{"compound": "HoAgHgZn intermetallic", "space_group": "No. 216", "method": "r²SCAN", "formation energy [eV/atom]": -0.32}
{"compound": "tungsten disulfide", "space_group": "No. 194", "method": "HSE06+D3", "formation energy [eV/atom]": -0.91, "experiment": "formation enthalpy -259.4 kJ/mol (thermochemical tables)"}
{"compound": "Lu4S5", "space_group": "I4/m", "method": "PBEsol", "formation energy [eV/atom]": -2.06}
{"compound": "IrCuAl2 intermetallic", "space_group": "No. 67", "method": "r²SCAN", "formation energy [eV/atom]": -0.72}
{"compound": "ZnInPO4", "space_group": "No. 33", "method": "r²SCAN+rVV10", "formation energy [eV/atom]": -1.97}
{"compound": "anorpiment (arsenic(III) sulfide)", "method": "r²SCAN+rVV10", "formation energy [eV/atom]": -0.17, "experiment": "As2S3 (orpiment, P21/c): formation enthalpy -91.6 kJ/mol (298.15 K)"}
{"compound": "AgBiI4", "space_group": "P2/m", "method": "r²SCAN+D4", "formation energy [eV/atom]": -0.42}
{"compound": "ZnGa4O4(PO4)2", "space_group": "No. 82", "method": "r²SCAN", "formation energy [eV/atom]": -2.13}
{"compound": "InAlSeS2", "space_group": "No. 36", "method": "r²SCAN+rVV10", "formation energy [eV/atom]": -0.95}
{"compound": "GePSeS2", "space_group": "P21/c", "method": "r²SCAN+D4", "formation energy [eV/atom]": -0.24}
{"compound": "RbF3", "space_group": "I41/amd", "method": "r²SCAN+rVV10", "formation energy [eV/atom]": -1.46}
{"compound": "potassium cuprate(III)", "space_group": "No. 63", "method": "r²SCAN+rVV10", "formation energy [eV/atom]": -1.18}
{"compound": "HfAl5 intermetallic", "space_group": "No. 123", "method": "r²SCAN", "formation energy [eV/atom]": -0.25}
{"compound": "ZnAlSbTe", "space_group": "No. 9", "method": "r²SCAN+rVV10", "formation energy [eV/atom]": -0.35}
{"compound": "ThSnTe (thorium tin telluride)", "space_group": "No. 129", "method": "r²SCAN+rVV10", "formation energy [eV/atom]": -1.16}
{"compound": "LiTaS2 (lithium tantalum sulfide)", "space_group": "No. 160", "method": "r²SCAN", "formation energy [eV/atom]": -1.43}
{"compound": "silver metaphosphate", "space_group": "No. 19", "method": "r²SCAN+rVV10", "formation energy [eV/atom]": -1.71}
{"compound": "takedaite (calcium orthoborate)", "method": "r²SCAN+rVV10", "formation energy [eV/atom]": -3.19, "experiment": "formation enthalpy -3429.1 kJ/mol (298 K)"}
{"compound": "SiP3", "space_group": "No. 204", "method": "r²SCAN", "formation energy [eV/atom]": 0.12}
{"compound": "cesium lithium tungstate", "space_group": "No. 173", "method": "r²SCAN", "formation energy [eV/atom]": -2.42}
{"compound": "Zr5Sn2N3 (zirconium tin nitride)", "space_group": "No. 166", "method": "r²SCAN+rVV10", "formation energy [eV/atom]": -1.43}
{"compound": "RhIrO4 (rhodium iridium oxide)", "space_group": "No. 109", "method": "r²SCAN", "formation energy [eV/atom]": -0.97}
{"compound": "stannite copper zinc silicon selenide", "method": "r²SCAN", "formation energy [eV/atom]": -0.49}
{"compound": "K2AgBi intermetallic", "space_group": "No. 63", "method": "r²SCAN+rVV10", "formation energy [eV/atom]": -0.40}
{"compound": "bismuth trifluoride", "space_group": "No. 148", "method": "r²SCAN+rVV10", "formation energy [eV/atom]": -2.55, "experiment": "BiF3 (phase not stated): formation enthalpy -909.2 kJ/mol (298.15 K)"}
{"compound": "Mg3ScPS3", "space_group": "No. 123", "method": "HSE06", "formation energy [eV/atom]": -1.58}
{"compound": "OsSiS", "space_group": "No. 31", "method": "PBEsol", "formation energy [eV/atom]": -0.44}
{"compound": "pyrite-type cobalt phosphosulfide", "method": "r²SCAN", "formation energy [eV/atom]": -0.59}
{"compound": "Ba3SbF4", "space_group": "No. 164", "method": "r²SCAN+rVV10", "formation energy [eV/atom]": -3.31}
{"compound": "KAu2Si2 (potassium gold silicide)", "space_group": "No. 139", "method": "PBEsol", "formation energy [eV/atom]": -0.16}
{"compound": "Ge2SeCl2", "space_group": "No. 164", "method": "r²SCAN+D4", "formation energy [eV/atom]": -0.55}
{"compound": "PdAg2 intermetallic", "space_group": "No. 139", "method": "r²SCAN", "formation energy [eV/atom]": -0.06}